{"compound": "GePb3", "space_group": "I-42d", "method": "r²SCAN", "average volume per atom [Å^3/atom]": 36.7}
{"compound": "CsRbCd2Bi2", "space_group": "P4mm", "method": "r²SCAN", "average volume per atom [Å^3/atom]": 38.1}
{"compound": "AlGa2PAs2", "space_group": "I-4m2", "method": "optB88-vdW", "average volume per atom [Å^3/atom]": 22.6}
{"compound": "PdPtNi2", "space_group": "P4/mmm", "method": "SevenNet-0 (machine-learned potential)", "average volume per atom [Å^3/atom]": 13.4}
{"compound": "NaNbS2", "space_group": "P6_3/mmc", "method": "WC", "average volume per atom [Å^3/atom]": 17.7, "lab value": "volume 17.81 Å³/atom (diffraction)"}
{"compound": "double perovskite Ba2LuBiO6", "method": "OFR2", "average volume per atom [Å^3/atom]": 15.4}
{"compound": "BiSbS3", "space_group": "P2_1/m", "method": "PET-OMAD-S (machine-learned potential)", "average volume per atom [Å^3/atom]": 24.6}
{"compound": "NiZrF6", "space_group": "R-3", "method": "r²SCAN", "average volume per atom [Å^3/atom]": 15.9}
{"compound": "BAl3P3As", "space_group": "P3m1", "method": "r2SCAN+D3(BJ)", "average volume per atom [Å^3/atom]": 18.7}
{"compound": "NaLi2P", "space_group": "R3m", "method": "PBEsol", "average volume per atom [Å^3/atom]": 19.2}
{"compound": "HfCu2", "space_group": "P6/mmm", "method": "N12", "average volume per atom [Å^3/atom]": 14.7}
{"compound": "IrRh", "space_group": "P4/mmm", "method": "r²SCAN", "average volume per atom [Å^3/atom]": 13.9}
{"compound": "PtNiSi", "space_group": "P3m1", "system": "+2.4% uniaxial strain along [1-100]", "method": "HSEsol", "average volume per atom [Å^3/atom]": 12.9}
{"compound": "Zr2S3Se", "space_group": "P3m1", "method": "rev-vdW-DF2", "average volume per atom [Å^3/atom]": 23.0}
{"compound": "CsSbF6", "space_group": "Fm-3m", "method": "PET-MAD-S 1.6 (machine-learned potential)", "average volume per atom [Å^3/atom]": 28.9, "lab value": "CsSbF6 (R-3): volume 18.62 Å³/atom (diffraction)"}
{"compound": "Mg6Se4TeS", "space_group": "Cm", "method": "PET-OMat-S (machine-learned potential)", "average volume per atom [Å^3/atom]": 27.4}